Calculated properties

Cs3AgI4 [#217]
functional: HSEsol
atomic volume: 45 Å^3/atom

Li5Ta3S10 [Cm], no spin
functional: r2SCAN
atomic volume: 19 Å^3/atom

Tl5Lu3Y2O10 [#12]
functional: HSE06+D3
atomic volume: 16 Å^3/atom

RbMn4AsS3 [#107]
functional: r²SCAN+rVV10
atomic volume: 22 Å^3/atom

AgVF6 [#148]
functional: r²SCAN+U
atomic volume: 14 Å^3/atom

Sc2MnIr5B2 [P4/mbm]
functional: PBE
atomic volume: 14 Å^3/atom

Ba2BiNbO6 [#148]
functional: r2SCAN
atomic volume: 16 Å^3/atom

LaNi [#63]
functional: r2SCAN
atomic volume: 23 Å^3/atom

Cs2MgGeS4 [#5]
functional: PBE
atomic volume: 34 Å^3/atom

LaTh2Zn9 [#166]
functional: r2SCAN
atomic volume: 19 Å^3/atom

Pd2Cu4Sn [#129]
functional: r2SCAN
atomic volume: 14 Å^3/atom

LaRu2Al2B [#123]
functional: r2SCAN
atomic volume: 17 Å^3/atom
experimental value: volume = 16.73 Å³/atom (295 K, diffraction)

RbMn4AsSe3 [#38]
functional: r2SCAN
atomic volume: 29 Å^3/atom

CuMgF4 [#14]
functional: r2SCAN
atomic volume: 11 Å^3/atom

KEuSi2O6 [P4/mmm]
functional: r2SCAN
atomic volume: 10 Å^3/atom

BrF5 [I4]
functional: r²SCAN+rVV10
atomic volume: 14 Å^3/atom

KFeN [#129]
functional: r²SCAN+rVV10
atomic volume: 23 Å^3/atom

Na5LuO4 [#5]
functional: r2SCAN
atomic volume: 15 Å^3/atom

Al4HfO8 [#12]
functional: HSE06
atomic volume: 11 Å^3/atom

ErPt2In [#194]
functional: r2SCAN
atomic volume: 20 Å^3/atom

Bi2O2S [Pnnm]
functional: r2SCAN
atomic volume: 18 Å^3/atom

AcCmO3 [#62]
functional: r2SCAN
atomic volume: 17 Å^3/atom

Zn2Si2BN5 [#4]
functional: r2SCAN
atomic volume: 9 Å^3/atom

Na2MnCl4 [#55]
functional: r²SCAN+U+rVV10
atomic volume: 22 Å^3/atom
experimental value: volume = 22.66 Å³/atom (diffraction)